Computed values

1. trigonal PdHgSeO6 (#163): r²SCAN+rVV10 density 7.51 g/cm³, cohesive energy 3.35 eV/atom
2. monoclinic GaAgSeS (#9): r²SCAN density 5.19 g/cm³, energy above competing phases 3 meV/atom, cohesive energy 3.38 eV/atom
3. orthorhombic Zn2Ir3Si (#65), (132)-oriented surface: r²SCAN work function 5.1 eV
4. L12 CoNi3 (Pm-3m), double counting: fixed, bands: pbesol, kelvin: 600: PBEsol+DMFT at 600 K with a fixed double counting, paramagnetic paramagnet's gap by DMFT 0.0 eV, mass enhancement by DMFT 2.57, electronic heat capacity coefficient γ by DMFT, per formula unit 91.8 mJ/(mol K²), paramagnet's largest lasting local moment along one axis by DMFT 1.33 μB, largest instantaneous local moment along one axis by DMFT 1.77 μB
5. monoclinic Pd8Fe3 (#12), (112)-oriented surface: r²SCAN surface energy 1.8 J/m²
6. tetragonal Ag8Pt (#139): derived from r²SCAN and from the RPA on the volume (on r²SCAN's orbitals) shrinkage by the RPA 1.9 %
7. tetragonal GaMg2CuS4 (#121): r²SCAN volume 21 Å³ per atom
8. hexagonal Ga3Ti5 (#193): r²SCAN bulk modulus 126 GPa
9. monoclinic NbAlO4: AFQMC on cohesion (against r²SCAN) correction by AFQMC to the cohesive energy 0.00 eV per atom
10. orthorhombic IrGe (#62): r²SCAN volume 16 Å³ per atom [measured: volume = 15.37 Å³/atom (diffraction)]
11. tetragonal Co4Fe5 (#139), (210)-oriented surface: r²SCAN work function 4.3 eV
12. tetragonal MgAg2GeO4 (#82), (123)-oriented surface: r²SCAN (remark: may be polar) surface energy 1.1 J/m²
13. Ta3Sn (Pm-3n), (310) surface: r²SCAN surface energy 2.2 J/m²
14. trigonal ZrY2N3 (#164), (10-12)-oriented surface: r²SCAN work function 1.7 eV
15. rhombohedral Fe3MnZr2 (#166), (01-15)-oriented surface: r²SCAN work function 3.9 eV
16. cubic ZrBa6S8 (#225), (110)-oriented surface: r²SCAN surface energy 0.7 J/m²